First-principles data

compound & space group & functional & remark & result & lab value \\
\hline
Bi₂MoO₆ & No. 14 & HSE06 & - & calculated band gap 4.07 eV & Bi2MoO6 (γ, Pca21): optical gap 2.84 eV (powder, direct-gap Kubelka-Munk plot, 16 nm crystallites, diffuse reflectance) \\
tetragonal triuranium silicide & - & rVV10 & - & magnetic moment 0.00 μB per atom & - \\
Ni2MnIn & Fm-3m & revPBE+D3 & D3 may have made this false & lattice constant a 5.979 Å & a = 6.071 Å (L2_1, X-ray diffraction) \\
apatite calcium fluoride phosphate & - & MS2 & - & bulk modulus 92 GPa & bulk modulus 98 GPa (fluorapatite) \\
NaOsO3 & Pnma & BEEF-vdW & - & bulk modulus 154 GPa & bulk modulus 152 GPa (orthorhombic perovskite, synchrotron XRD compression to 41 GPa) \\
Fe₃Al₂Si₄ & No. 63 & HSE06+D3 & - & calculated band gap 0.00 eV & - \\
ErPO4 & I41/amd & PBE+D3 & - & lattice constant a 6.858 Å; lattice constant c 5.997 Å & a = 6.863, c = 6.007 Å (zircon) \\
AlVTe₂O₈ & No. 14 & revTPSS & - & formation energy -1.82 eV per atom & - \\